At the r2SCAN+U+rVV10 level, KCu3O4 (space group Cmmm, no. 65) shows a volume of 14.0 Å³/atom.

According to r²SCAN, Li8Al (space group I4/mmm, no. 139) has a volume of 19.0 Å³/atom.

According to r²SCAN, Hg4Cd30Te (space group P3, no. 143) has a volume of 23.4 Å³/atom.

At the r2SCAN+rVV10 level, Ba4HfTi3O12 (space group I4mm, no. 107) shows a volume of 13.2 Å³/atom.

In the lab, Gd2O3 (Ia-3) shows a volume of 15.80 Å³/atom (293 K, diffraction). At the r²SCAN level, Gd2O3 (gadolinium(III) oxide) (space group R-3m, no. 166) shows a volume of 14.2 Å³/atom.

At the r2SCAN+rVV10 level, Cs2PdSb2 (space group Cmcm) shows a volume of 38.5 Å³/atom.

At the r²SCAN level, Ta2Al4C5 (space group R-3m, no. 166) shows a volume of 11.2 Å³/atom.

At the r²SCAN level, CaNi2Si2 (space group I4/mmm) shows a volume of 15.1 Å³/atom.

According to HSE06, Ni2FeSbO6 (space group R3, no. 146) has a volume of 10.5 Å³/atom.

When Hf3N4 (I-43d) is measured, the volume is 10.75 Å³/atom (diffraction). At the PBEsol level, cubic trihafnium tetranitride (space group I-43d, no. 220) shows a volume of 10.5 Å³/atom.

At the r²SCAN level, Fe3NiPt2 (space group C2/m, no. 12) shows a volume of 13.2 Å³/atom.

At the r²SCAN level, Ir3PtSn4 (space group P6_3/mmc, no. 194) shows a volume of 19.6 Å³/atom.

According to HSE06+D3, (NH4)2ThW6(S2)6S2Cl14 (space group R-3, no. 148) has a volume of 20.0 Å³/atom.

According to r2SCAN+rVV10, SrPd4Sn12 (space group Im-3, no. 204) has a volume of 24.7 Å³/atom.

As measured, Ag25Bi3O18 (P-3) has a volume of 15.77 Å³/atom (diffraction). According to r²SCAN, Ag25Bi3O18 (space group P-3) has a volume of 15.9 Å³/atom.

At the r2SCAN+U+rVV10 level, Mn13Ge2I24 (space group P1, no. 1) shows a volume of 33.6 Å³/atom.

According to r²SCAN, Ag2HfO3 (space group P31m) has a volume of 15.2 Å³/atom.

At the r2SCAN+rVV10 level, LiAs3O8 (space group P2_1/c, no. 14) shows a volume of 9.1 Å³/atom.

At the r²SCAN level, NiCuBe2 (space group Fm-3m, no. 225) shows a volume of 9.1 Å³/atom.

At the r²SCAN level, K2NaSbO4 (space group P2/c) shows a volume of 14.5 Å³/atom.

At the HSE06 level, ScAsS3 (space group Pnma, no. 62) shows a volume of 24.1 Å³/atom.

At the r2SCAN+U level, LiY7Ni7TiF40 (space group P1) shows a volume of 13.9 Å³/atom.

According to r²SCAN, Sc5O3N3 (space group Cmcm, no. 63) has a volume of 11.3 Å³/atom.

At the r²SCAN level, Co18Ni14IrCu11 (space group R3m, no. 160) shows a volume of 10.9 Å³/atom.